First-principles data

According to B3LYP, filled skutterudite CeFe4P12 (space group Im-3) has a volume of 14.4 Å³/atom.
At the GGA-PBE level, scheelite-type BaMoO4 (space group I41/a) shows a volume of 17.3 Å³/atom. In the lab, it shows a volume of 16.67 Å³/atom (298 K, diffraction).
At the GGA-PBE level, melilite-type Sr2MgSi2O7 shows a volume of 14.2 Å³/atom. When it is measured, the volume is 13.81 Å³/atom (293 K, diffraction).
At the DFT-LDA level, cotunnite-type SnCl2 (space group Pnma) shows a volume of 23.9 Å³/atom. Experiment gives it a volume of 26.49 Å³/atom (diffraction).
At the r2SCAN+D3 level, cubic perovskite CaTiO3 shows a volume of 11.3 Å³/atom. When CaTiO3 (Pnma) is measured, the volume is 11.18 Å³/atom (diffraction).
At the vdW-DF-cx level, Ni3Si (space group Pm-3m) shows a volume of 10.5 Å³/atom.
At the optB88-vdW level, cubic Gd2O3 shows a volume of 15.9 Å³/atom. As measured, Gd2O3 (Ia-3) has a volume of 15.70 Å³/atom (diffraction).
At the MS2 level, tetragonal Tl2Ba2CaCu2O8 (space group I4/mmm) shows a volume of 14.8 Å³/atom. As measured, it has a volume of 14.52 Å³/atom (diffraction).
According to MACE-MPA-0 (a learned potential that was trained on PBE), at its own relaxed structure and not DFT's, monoclinic AlCl3 (space group C2/m) has a volume of 25.6 Å³/atom. Experimentally, it has a volume of 22.09 Å³/atom (diffraction).
According to PET-MAD (a learned potential that was trained on r2SCAN), at its own relaxed structure and not DFT's, monoclinic ZnWO4 (space group P2/c) has a volume of 10.9 Å³/atom. In experiments on it, the volume is 11.03 Å³/atom (diffraction).
At the revPBE level, monoclinic K2WO4 (space group C2/m) shows a volume of 20.7 Å³/atom. When it is measured, the volume is 18.36 Å³/atom (diffraction).
At the BEEF-vdW level, inverse spinel CoGa2O4 (space group Imma) shows a volume of 10.8 Å³/atom.